{"formula": "monoclinic ordered In₀.₅GaAl₀.₅O₃", "sg": "C2/c", "case": "(110)-oriented surface, 13.0 Å slab", "xc": "HSE", "calculated band-gap energy [eV]": 3.73}
{"formula": "monoclinic FeB₂O₄", "sg": "C2/c", "case": "neutral B-on-Fe antisite, supercell of 28 atoms", "xc": "PBEsol+DMFT", "remark": "not the ground state", "largest local d moment surviving at long times in the paramagnet [μB]": 3.885, "maximum short-time (τ = 0) d-shell moment [μB]": 3.901}
{"formula": "orthorhombic SmOF", "sg": "Pnma", "case": "(001)-oriented surface, 3.4 Å slab", "xc": "r²SCAN", "magnetic moment per atom [Bohr magnetons per atom]": 1.67}
{"formula": "La2O3", "sg": "R-3c", "xc": "r²SCAN", "atomic volume [Å3/atom]": 17.6, "lab value": "La2O3 (Ia-3): volume 18.62 Å³/atom (diffraction)"}
{"formula": "monoclinic Cs₂PbZn₂S₄", "sg": "C2/m", "xc": "HSE", "lattice constant a [Å]": 16.02, "length of lattice vector b [Å]": 4.117, "cell parameter along the c axis [Å]": 8.183, "theoretical density [g cm⁻³]": 4.789, "average nearest-neighbor distance ⟨dNN⟩ [Å]": 2.667, "lattice parameter β (conventional cell) [degrees]": 109.9}
{"formula": "tetragonal Ti₃Nb₂Ru₅", "sg": "P4/mmm", "case": "(101)-oriented surface, 12.0 Å slab", "xc": "vdW-DF3-opt2", "density of states within about 0.2 eV of the Fermi energy [states/eV per atom]": 0.505}
{"formula": "rhombohedral Na₂ScAgCl₆", "sg": "R3", "case": "neutral missing Na atom (site 1 of 2), supercell of 30 atoms", "xc": "r²SCAN", "net μ_spin per cell [μB]": 1, "maximum site-projected spin moment [μB]": 0.191}
{"formula": "monoclinic Ge₃SiC", "sg": "Cm", "case": "N incorporated on the C sublattice (next to 3 Ge and 1 Si), substituted fraction x = 1/6", "xc": "HSE12", "density of states within about 0.4 eV of the Fermi energy [states/eV per atom]": 0.077}
{"formula": "tetragonal IrB", "sg": "P4/nmm", "xc": "MACE-MPA-0 (machine-learned potential)", "atomic volume [Å3/atom]": 11.0}
{"formula": "monoclinic InGa₃N₃As", "sg": "Cm", "case": "(010)-oriented surface, 3.5 Å slab", "xc": "HSE", "calculated lowest direct bandgap [eV]": 3.007}
{"formula": "Pb4SnSe4Te", "sg": "R-3m", "case": "(11-20) surface, 6.5 Å film", "xc": "HSE", "E_vac − E_VBM [eV]": 4.15}
{"formula": "tetragonal Ti₆CBi₂", "sg": "I4/mmm", "case": "(101)-oriented surface, 4.8 Å slab", "xc": "SOGGA", "density of states within about 0.2 eV of the Fermi energy [states/eV per atom]": 1.237}
{"formula": "RuRh2", "sg": "I4/mmm", "case": "(001) surface, 5.7 Å film", "xc": "PET-OMAD-S (machine-learned potential)", "surface energy [J m-2]": 2.37}
{"formula": "stannite Cu₂CdSnS₄", "sg": "I-42m", "case": "Te incorporated on the Cu sublattice, substituted fraction x = 1/8", "xc": "MS-PBEl", "remark": "doubtful: it includes the strain energy of another functional's geometry", "substitutional energy [eV]": 2.20}
{"formula": "tetragonal TiAu₂Al", "sg": "P4/mmm", "xc": "GGA-PBEsol", "magnetic moment per atom [Bohr magnetons per atom]": 0.20}
{"formula": "trigonal ordered Ba₀.₅Ca₀.₅PtGa", "sg": "P-3m1", "case": "Hf incorporated on the Ca sublattice, substituted fraction x = 1/4", "xc": "DFT-LDA", "density of states within about 0.4 eV of the Fermi energy [states/eV per atom]": 0.621}
{"formula": "triclinic Be₄Sn₄P₆BiSb", "sg": "P1", "xc": "PET-OMat-S (machine-learned potential)", "heat of formation [eV/atom]": -0.12}
{"formula": "TlSe-type In₀.₅Ga₀.₅Se", "sg": "I4/mcm", "xc": "PET-OMat-S (machine-learned potential)", "heat of formation [eV/atom]": -0.50}
{"formula": "α-GaBr₂", "sg": "Pnna", "case": "(001)-oriented surface, 15.0 Å slab", "xc": "HSE", "calculated lowest direct bandgap [eV]": 4.189}
{"formula": "YbCrO3", "sg": "Pnma", "case": "S substituting for O (5-fold site), 1 in 24", "xc": "mTASK", "remark": "4f levels left out; 4f moments left out", "net μ_spin per cell [μB]": 24, "maximum site-projected spin moment [μB]": 3.070}
{"formula": "triclinic Zr₂TiMoC₄", "sg": "P-1", "case": "Si incorporated on the C sublattice (next to 2 Mo, 1 Ti and 3 Zr), substituted fraction x = 1/16", "xc": "MACE-MPA-0 (machine-learned potential)", "substitutional energy [eV]": 1.67}
{"formula": "tetragonal ordered Cs₀.₂₅Rb₀.₇₅MgP", "sg": "I4mm", "xc": "HSE", "hole effective mass mh* harmonically averaged over directions [m_0]": 0.728, "formation energy referenced to the P4/nmm phases of CsMgP and RbMgP [meV per atom]": 3.230}
{"formula": "SnSe", "sg": "P21/m", "case": "sheet, 1 layer", "xc": "r²SCAN+rVV10", "remark": "doubtful: the cells may differ in a second way, such as a distortion that only some of them made, so their differences needn't come from the stated change", "E_vac − E_VBM [eV]": 4.46, "lab value": "SnSe (orthorhombic (GeS-type, Pnma)): ionisation energy 4.92 eV ((100) face, XPS secondary cut-off)"}
{"formula": "rhombohedral Be₁₇Zr₂", "sg": "R-3m", "case": "neutral missing Be atom (10-fold site), supercell of 38 atoms", "xc": "HSE", "density of states within about 0.4 eV of the Fermi energy [states/eV per atom]": 0.152}